Calculated properties

With vdW-DF3-opt2, we obtain for W4Pd (Fmmm, No. 69) an E_form of 0.05 eV atom⁻¹. Calculations on Ni5Au (P4/mmm, No. 123) with r²SCAN yield a near-Fermi-level density of states (DOS, window half-width ≈ 0.2 eV) of 1.188 states/eV per atom, an electron spin polarization in an energy window around E_F of -75.54 % and a maximum atom-resolved spin moment of 0.794 μ_B. Calculations on BaO (P63/mmc) with M08-HX yield a calculated band gap of 4.94 eV. Experiment gives BaO (NaCl structure, Fm-3m) a band gap of 3.98 eV (2 K, direct, at X). With AM05, we obtain for Ti3SnO8 (C222, No. 21) a cell volume per atom of 12.2 Å3/atom. Calculations on MgZn2Se2Te (P3m1, No. 156) with HSE06 yield a calculated band gap of 1.46 eV. With r²SCAN, we obtain for InAlN2 (Pmn21) (-0.8% uniaxial strain along [010]) a cell volume per atom of 12.7 Å3/atom. Calculations on YGaCO (R-3m, No. 166) with r²SCAN yield an E_form of -1.58 eV atom⁻¹. With GFN1-xTB (tight binding), we obtain for Pb4SnTe5 (R-3m, No. 166) (-3% biaxial strain in the (0001) plane, other dimensions held) (remark: without LO-TO splitting) a highest-frequency Γ mode without LO–TO splitting of 207 cm-1. Calculations on Ti3Mo3C4N2 (P4mm, No. 99) (on the lattice of Ti3Ta3C4N2) with r2SCAN+SOC yield a near-Fermi-level density of states (DOS, window half-width ≈ 0.4 eV) of 0.490 states/eV per atom. Calculations on Sr2GaTaO6 (C2/m) with PBEsol yield a wavenumber of the lowest-lying optical phonon at the Brillouin zone centre (negative if imaginary) of 43.96 cm-1. Calculations on Ca3CuAl3Ge2 (P-62m, No. 189) with r²SCAN yield a resistivity ρ at 300 K of 29.8 μΩ·cm. With HSE06, we obtain for Ti3Rh (Fm-3m, No. 225) (remark: not the ground state) a bulk elastic modulus of 156 GPa. Calculations on ordered NaBa0.75Sr0.25As (P-43m, No. 215) with HSE06 yield a bulk elastic modulus of 28 GPa. With r²SCAN, we obtain for CoNi3Al2 (P2/m, No. 10) a near-Fermi-level density of states (DOS, window half-width ≈ 0.2 eV) of 0.519 states/eV per atom, an electron spin polarization in an energy window around E_F of -24.52 % and a maximum atom-resolved spin moment of 1.881 μ_B. Calculations on BaBi2Te4 (R-3m, No. 166) with LDA yield an E_form of -0.65 eV atom⁻¹. With PBEsol+SOC, we obtain for CeFe2P2 (I4/mmm, No. 139) a calculated band gap of 0.00 eV. With vdW-DF2, we obtain for Al2NP (Pmn21, No. 31) (+3% biaxial strain in the (001) plane) a calculated E_g^dir of 0.528 eV. Calculations on ordered Sn0.125Ge0.625Si0.25 (Cmm2, No. 35) with GFN1-xTB (tight binding) (remark: without LO-TO splitting) yield a highest-frequency Γ mode without LO–TO splitting of 333 cm-1. Calculations on Ti3Ir2NiInAl2 (Amm2, No. 38) with PBEsol yield an E_form of -0.70 eV atom⁻¹. With PBEsol, we obtain for Ba2Sr2Ag (P4/mmm, No. 123) (on the lattice of Ba2Sr2Cu) a phonon-limited basal-plane resistivity at 300 K of 69.61 μΩ·cm, a phonon-limited resistivity along the c axis at 300 K of 77.97 μΩ·cm, an EPC constant λ of 0.333 and a mean free path l_e of conduction electrons at 300 K of 4.821 nm. With PBEsol, we obtain for BaPtSn3 (I4mm, No. 107) (on the lattice of BaPtGe3) a near-Fermi-level density of states (DOS, window half-width ≈ 0.2 eV) of 0.278 states/eV per atom, an unscreened plasma energy averaged over polarisation directions of 4.739 eV, an in-plane Drude plasma frequency of 5.000 eV, a c-axis unscreened plasma energy of 4.170 eV, a (ρλ)_avg over directions of 17.94 10⁻¹⁶ Ω m² and a product of resistivity and electron mean free path in the ab plane of 16.54 10⁻¹⁶ Ω m². With LDA, we obtain for NaCl-type SrO a cell volume per atom of 16.3 Å3/atom. In experiments on it, the volume is 17.18 Å³/atom (diffraction). With LDA, we obtain for Na3TeF (Pm-3m, No. 221) (remark: without LO-TO splitting) a highest-frequency Γ mode without LO–TO splitting of 268 cm-1. Calculations on W3NbSi8 (P4/mmm) with r²SCAN yield a calculated band gap of 0.00 eV. With PBEsol, we obtain for Sr2Zn3Al5 (P-4m2, No. 115) a resistivity ρ at 300 K of 17.5 μΩ·cm. Calculations on TaNi5 (P-62m, No. 189) (on the lattice of VNi5) with LAK yield a near-Fermi-level density of states (DOS, window half-width ≈ 0.2 eV) of 0.720 states/eV per atom. Calculations on W4Rh (I4/mmm, No. 139) with LDA yield a calculated band gap of 0.00 eV. With PET-MAD-S 1.6 (machine-learned potential), we obtain for RhAgCu4 (F-43m, No. 216) a wavenumber of the lowest-lying optical phonon at the Brillouin zone centre (negative if imaginary) of 53.22 cm-1. With PBEsol, we obtain for Ga3AlN2As2 (Cm) (remark: without LO-TO splitting) a highest-frequency Γ mode without LO–TO splitting of 549 cm-1. Calculations on AcHgO6I (P312) (-3% biaxial strain in the (0001) plane) with HSE06 yield a calculated E_g^dir of 3.310 eV. With r²SCAN, we obtain for NaBiSe2 (R3m) a unit-cell parameter a of 4.159 Å, a length of lattice vector c of 21.99 Å, a mass density of 5.895 g/cm³ and an avg. NN distance r_NN of 2.979 Å. Experiment gives NaBiSe2 (NaCl type, disordered cations, Fm-3m) a density of 6.4 g/cm³ (powder, pycnometer). Calculations on Ba2F2ClBr (P4mm) with M11 yield a calculated band gap of 11.21 eV.